Computed values

Crystal & Symmetry & experimental value & Theory & Remark & Result \\
\hline
rutile germania & P4_2/mnm, tetragonal & band gap 4.68 eV (rutile, 10 K, optical absorption), optical gap 5.35 eV (rutile, direct-allowed transition) & HSE & - & calculated least direct gap 3.74 eV; calculated band gap with spin-orbit coupling 3.74 eV \\
orthorhombic bismuth(III) oxide & Iba2, orthorhombic & Bi2O3 (α (bismite), P21/c): density 9.37 g/cm³ (calculated from unit cell, X-ray density); Bi2O3 (β, tetragonal, P-421c): band gap 2.58 eV & HSE & - & calculated least direct gap 3.30 eV; density 8.14 g/cm³ \\
cubic BeAl2Se4 & Fd-3m, cubic & - & HSE & - & calculated least direct gap 2.30 eV \\
trigonal CdZnO2 & P3m1, trigonal & - & HSE & - & calculated least direct gap 1.53 eV \\
rhombohedral MgZr(BO3)2 & R-3, rhombohedral & - & HSE & - & calculated least direct gap 6.17 eV \\
orthorhombic cesium metagermanate & Cmcm, orthorhombic & - & r2SCAN0 & - & calculated least direct gap 5.89 eV; density 4.86 g/cm³; energy above competing phases 34 meV/atom \\
fergusonite yttrium niobate & - & optical gap 4.4 eV (at an unstated temperature, from Tauc plots of transmittance, on a single crystal), optical gap 4.3 eV (luminescence excitation spectrum) & HSE & - & calculated least direct gap 5.38 eV; calculated band gap with spin-orbit coupling 5.22 eV \\
trigonal RaCa2Sn3Te3O18 & P312, trigonal & - & HSE & - & calculated least direct gap 4.67 eV \\
orthorhombic Ca2PbZr3O9 & Pnma, orthorhombic & - & HSE & - & calculated least direct gap 4.52 eV \\
Zn3Be2Te5 & C2 & Zn3Be2Te5 (alloy, F-43m): smallest direct gap 2.97 eV (film, doped, 295 K, optical absorption edge) & HSE & - & calculated least direct gap 3.01 eV; calculated band gap with spin-orbit coupling 2.48 eV; density 5.42 g/cm³; energy above competing phases 13 meV/atom \\
trigonal CaGeSBr & P-3m1, trigonal & - & r2SCAN+rVV10 & - & calculated least direct gap 0.19 eV \\
cubic hafnium(IV) nitride & - & band gap 1.8 eV (at an unstated temperature, by x-ray absorption and emission) & HSE & - & calculated least direct gap 1.95 eV \\
monoclinic Li2Ga3AlAs2Te4 & Cm, monoclinic & - & r2SCAN+rVV10 & - & calculated least direct gap 1.05 eV \\
cubic Tm3Au3Sb4 & I-43d, cubic & - & HSE & 4f levels left out & calculated least direct gap 1.17 eV; calculated band gap with spin-orbit coupling 0.89 eV \\
Ir2GeSiP2 & Pm & - & HSE & - & calculated least direct gap 1.12 eV; density 9.89 g/cm³; energy above competing phases 51 meV/atom \\
Be2GeSiN4 & Pmc21 & - & HSE & - & calculated least direct gap 5.88 eV; calculated band gap with spin-orbit coupling 5.88 eV; density 4.18 g/cm³; energy above competing phases 11 meV/atom \\